Simulation summary

- Ni8PSi2 [C2/m, #12]: DFT (r2SCAN) mean atomic volume 10.8 Å3/atom
- Ni2Pt3(013) surface [P-1, #2]: DFT (r2SCAN) surface energy γ 1.74 J/m^2
- S2TeZn3 [Cc, #9]: the study of doping limits (r2SCAN+rVV10, against HSE06's band edges) upper limit of the Fermi level under n-type doping, measured down from the CBM 0.26 eV, p-type doping limit above the VBM -0.34 eV, doping limit (lesser of n-type and p-type) -0.34 eV
- GaNi27Si26(110) surface [Pm-3m, #221], nonmagnetic calculation: DFT (r2SCAN) surface energy γ 0.55 J/m^2
- inverse spinel nickel ferrite(101) surface [Imma, #74], on: anion: r2SCAN+U ΔE_H* (anion site) -1.97 eV
- CdCo3N [Pm-3m, #221], neutral N vacancy (V_N): r2SCAN with the RPA's correction nitrogen vacancy energy E_vac with the random-phase approximation (RPA) correction 1.79 eV
- Al5V4(100) surface [C2/m, #12]: DFT (r2SCAN) vacuum work function 3.73 eV
- Te2TlZr(10-12) surface [P-3m1, #164]: r2SCAN+rVV10 surface energy γ 0.44 J/m^2
- SrCdSiSe4 [Ama2]: hybrid DFT (HSE06) mean atomic volume 27.9 Å3/atom
- O8SiSn6 [F-43m, #216]: hybrid DFT (HSE06) minimum vertical separation between the two lowest conduction bands near the CBM (HSE06, up to 5 eV) 1.15 eV
- AsCoNb [Pnma, #62]: DFT (PBEsol) ΔHf -0.61 eV atom⁻¹
- AgInTe3Zn [C222, #21]: r2SCAN+rVV10 bulk modulus K 47 GPa
- ZnAlAsSe [R3m]: hybrid DFT (HSE06) computed minimum direct energy gap 2.36 eV, ρ 4.44 g cm⁻³, energy relative to competing phases 4 meV atom⁻¹
- orthorhombic perovskite lanthanum gallate: hybrid DFT (HSE06) mean atomic volume 11.8 Å3/atom; vs measured: volume 11.78 Å³/atom (diffraction)
- lanthanum stannate pyrochlore(110) surface: DFT (r2SCAN) ionization potential (IP) 4.78 eV
- Eu3NbO6 [P21/c, #14]: DFT (r2SCAN) elongation of the equilibrium crystal shape 1.01, equilibrium crystal shape (ECS) flatness 1.03, fraction of the Wulff shape covered by the predominant {hkl} family 28 %, average surface energy of the equilibrium crystal shape 0.994 J/m^2, formation energy E_f of 5 nm NPs -3.132 eV atom⁻¹, degree of sphericity of the equilibrium crystal habit 0.93